Simulation summary

We ran HSE06 on CaTa2O4 (Pbcm) and found that its average volume per atom is 12 Å³/atom.
When Sn2S3 (tin sesquisulfide) (R-3m) is calculated with vdW-DF-cx, the E_f is -0.4 eV per atom. When Sn2S3 (orthorhombic, Pnma) is measured, the formation enthalpy is -263.6 kJ/mol (298 K).
We ran r2SCAN+rVV10 on Sr2PdO3 (Immm) and found that its average volume per atom is 15 Å³/atom. Measurements on it find a volume of 15.05 Å³/atom (diffraction).
We ran r2SCAN+U+rVV10 on LiCu2O3 (Immm) and found that its D_calc is 5.81 g cm⁻³, its signed distance to the hull of all other phases (positive above) is 31 meV/atom and its density of states at the Fermi energy is 0.11 per eV per atom.